Computed values

PBE0 run on orthorhombic Ba8Sr23RhO32 (Pmmm, no. 47) (remark: the magnetic order is undecided) finished: net magnetization = 0.02 μB per atom
DFT-r2SCAN run on CuAlTeS (I212121), (102) surface finished: surface energy = 0.43 J/m2
DFT-HSE06 run on tetragonal sodium neodymium double tungstate (I-4, no. 82) finished: formation energy from the elements = -2.54 eV per atom
a Pourbaix diagram (r2SCAN, with tabulated energies of ions and oxides) run on γ-calcium orthosilicate, pH: 7 finished: Pourbaix decomposition energy at pH 7 and 1.23 V = 0.24 eV per atom, dissolved plus gaseous atom fraction on an O- and H-free basis (pH = 7, E = 1.23 V) = 100 %, PBR based on oxygen-containing solid products (pH 7, 1.23 V) = 0.0
r2SCAN+U+rVV10 run on orthorhombic Ca2MoO4 (Pbca, no. 61) finished: crystallographic density Dx = 4.35 g/cc, formation energy ΔEcp relative to the most competing phases = 30 meV atom⁻¹
DFT-r2SCAN run on orthorhombic SrPd6Cu6 (Immm, no. 71) finished: rigidity modulus = 54 GPa, modulus of elasticity = 143 GPa
DFT-HSE06 run on triclinic Fe11O12 (P-1, no. 2) finished: formation energy from the elements = -1.56 eV per atom
DFT-r2SCAN run on cubic FeZn6 (Fm-3m, no. 225) finished: largest atomic magnetic moment = 2.32 μB, saturation magnetic polarisation Js = 0.00 T, absolute value of the spin polarization at EF = 0.00 %, energetic preference for ferromagnetism over the lowest-lying alternative ordering = -10 meV per magnetic atom
DFT-r2SCAN run on KSCN (Pbcm) finished: net magnetization = 0.00 μB per atom
DFT-r2SCAN run on hexagonal Pt2Si2Sb (P63/mmc, no. 194) finished: B0 = 142 GPa
DFT-r2SCAN run on monoclinic Ba5Si8O21 (C2/c, no. 15), neutral O vacancy (V(O)) finished: total magnetic moment change ΔM upon vacancy formation = 0.00 μB
DFT-r2SCAN run on tetragonal Cu2BeGeS4 (I-42m, no. 121) finished: high-frequency dielectric constant ε∞ (r2SCAN) = 7.87
r2SCAN+U run on 9R-barium manganese trioxide finished: rigidity modulus = 68 GPa, modulus of elasticity = 170 GPa
r2SCAN+rVV10 run on monoclinic AgMnBr4 (P21/c, no. 14) finished: B0 = 22 GPa
DFT-r2SCAN run on monoclinic Zr2Ni6Cu (C2/m, no. 12), (20-1) slab, without spin polarization finished: work function = 4.18 eV
DFT-r2SCAN run on tetragonal Zr4CoPd (P4/mcc, no. 124), (100) slab, without spin polarization finished: work function = 3.67 eV
DFT-r2SCAN run on Er3HfN4 (Cmmm) (remark: 4f moments left out) finished: net magnetization = 0.00 μB per atom
DFT-r2SCAN run on HoNi2Al5 (Immm), interstitial Be (remark: 4f moments left out) finished: binding energy for single-Be insertion = -1.62 eV, ΔV on adding one Be atom = 9.1 Å³, difference in total cell magnetic moment (with minus without one interstitial Be atom) = 0.00 μB
derived from HSE06, and from the study of doping limits (r2SCAN, against HSE06's band edges) run on LiInO2 (I41/amd) finished: Fermi energy range ΔEF between the two doping limits = 2.13 eV
DFT-r2SCAN run on tetragonal Sc4AgZn3 (P4/mmm, no. 123), neutral Sc vacancy (V(Sc)) finished: total magnetic moment change ΔM upon vacancy formation = 0.00 μB
BEEF-vdW run on tetragonal HfPd6Sn (P4/mmm, no. 123) finished: formation energy from the elements = -0.67 eV per atom
DFT-r2SCAN run on orthorhombic NdNi2In (Pmma, no. 51) finished: atomic volume = 18.6 Å^3/atom
DFT-r2SCAN run on monoclinic Pb3TiO5 (P21, no. 4) finished: crystallographic density Dx = 7.66 g/cc, formation energy ΔEcp relative to the most competing phases = 32 meV atom⁻¹, cohesive energy = 4.97 eV per atom
a fit to the RPA's screening (on r2SCAN's bands) run on tetragonal CaBe2N2 (I4/mcm, no. 140) finished: screening parameter = 1.38 Å⁻¹